* Lu$_{2}$BiSbO$_{6}$ [#146], -1% isotropic strain within the (0001) plane: HSE06 hybrid DFT calculated band gap 3.93 eV
* gamma′-GaSe, -4.5% (0001) biaxial strain, out-of-plane dimension fixed: rev-vdW-DF2 calculated band gap 1.07 eV; vs observed: unstrained GaSe (P-6m2): band gap = 2.03 eV (300 K, quoted from Bube 1960)
* SrOBr [#12], under an applied pressure of 6 GPa: HSE06+D3 calculated band gap 4.50 eV
* Fe$_{2}$Pt$_{3}$Co [#12]: PBEsol+SOC calculated band gap 0.00 eV
* Zr$_{3}$SSe$_{5}$ [#157]: MS1 calculated band gap 0.76 eV
* ZrZn$_{3}$ [#194]: HSE06 hybrid DFT calculated band gap 0.00 eV
* ScAl$_{2}$CNO [#166]: HSE06 hybrid DFT calculated band gap 1.10 eV
* MgLi$_{2}$TiSe$_{4}$ [#82]: DFT-LDA calculated band gap 1.86 eV
* Sc$_{3}$AlO [#221], fixed Sc$_{3}$GaO cell: HISS+SOC calculated band gap 0.00 eV
* ordered Sn$_{0.25}$Si$_{0.75}$ [#156]: DFT (PBEsol) calculated band gap 0.00 eV
* ordered Sc$_{0.6}$In$_{0.4}$N [#71]: HSE06 hybrid DFT calculated band gap 2.30 eV
* NaLi3Sr2S4 [Cm], on the lattice of NaLi3Sr2Se4: DD-RSH-CAM calculated band gap 5.00 eV
* Au3Ag [Cmmm]: HSE03 calculated band gap 0.00 eV
* CdS [#160]: GW (G0W0@r2SCAN) calculated band gap 2.28 eV; vs observed: CdS (P63mc): band gap = 2.42 eV (bulk)
* CaNb$_{2}$O$_{6}$ [#12], +1% isotropic strain within the (001) plane: HSE06 hybrid DFT calculated band gap 5.32 eV
* LaAuS$_{2}$ [#11], +2.4% strain applied along the [100] axis: r2SCAN meta-GGA calculated band gap 1.72 eV